Within LDA, HfTa₂Te₆ in C2/m (P = 1 GPa) is found to have a density of states within about 0.2 eV of the Fermi level of 0.571 states/eV per atom.
Within SCAN, selenium(IV) oxide (SeO₂) in P2₁2₁2₁ (+1.2% [100]/[001] shear strain) is found to have a hole mass (harmonic mean over directions) of 7.573 m_e.
Within MACE-MPA-0 (machine-learned potential), gold monosulfide (AuS) in P6₃/mmc (remark: doubtful: it includes the strain energy of another functional's geometry) is found to have an energy relative to the P21/c structure of 318.1 meV/atom.
Au₃Ga in R3 was studied in SCAN+rVV10 (remark: doubtful: it includes the strain energy of another functional's geometry), where its formation energy equals -0.08 eV/atom.
A 2D form of Mo₂S₆W (+3% equibiaxial in-plane strain) was studied in HISS, where its ionization energy equals 6.40 eV.
C8H8OS2 in P-1 was studied in HISS, where its hole mass (harmonic mean over directions) equals 4.209 m_e.
Cu₂Nb in I4/mmm (at the lattice parameters of MoCu₂) was studied in LDA, where its density of states within about 0.2 eV of the Fermi level equals 0.611 states/eV per atom and its mean Fermi velocity equals 6.115 10⁵ m/s.
Within MACE-MPA-0 (machine-learned potential), NiTi in P3̄ is found to have a volume of 13.6 Å³/atom. In experiments on it, the volume is 13.66 Å³/atom (diffraction).
Within SCAN+rVV10, Fe₄NbRh in F4̄3m (up-up-down-down antiferromagnetic order) is found to have a density of states within about 0.2 eV of the Fermi level of 1.286 states/eV per atom and a largest spin moment on one atom of 2.254 μB.
Within DD-PBE0, MoSe2 in P-6m2 (at 4 GPa) is found to have a calculated smallest direct gap of 1.922 eV. Measurements on MoSe2 (P63/mmc) at ambient pressure find a smallest direct gap of 1.57 eV (300 K, A exciton transition energy, exciton binding not added).
Within HSE06, CoCrO₆Tl in P312 (remark: doubtful: it includes the strain energy of another functional's geometry) is found to have a formation energy of -0.94 eV/atom.
Within r²SCAN, B₄MoTi₃ in R3̄m (at the lattice parameters of Ti₃CrB₄) is found to have a mean distance to the nearest neighbour of 2.206 Å and a mean distance from the Mo site to its 6 nearest neighbours of 2.197 Å.
Within TASK, Sr3AsClBr2 in P4/mmm (+1% biaxial strain in the (001) plane, other dimensions held) is found to have a hole mass (harmonic mean over directions) of 0.530 m_e.
Within r2SCAN+rVV10, Mo2Ru7Co3 in Pm (+6.75% shear strain between [100] and [010]) is found to have a density of states within about 0.4 eV of the Fermi level of 0.897 states/eV per atom, a spin polarisation near the Fermi level of -9.18 % and a largest spin moment on one atom of 1.641 μB.
GeHgSr₂ in P4/mmm (P4/mmm site ordering, fraction of unlike pairs = 67%) was studied in r²SCAN, where its volume equals 29.6 Å³/atom.
Within HLE17, Co3AgAl4 in P4/mmm (at 6 GPa) is found to have a density of states within about 0.2 eV of the Fermi level of 0.491 states/eV per atom.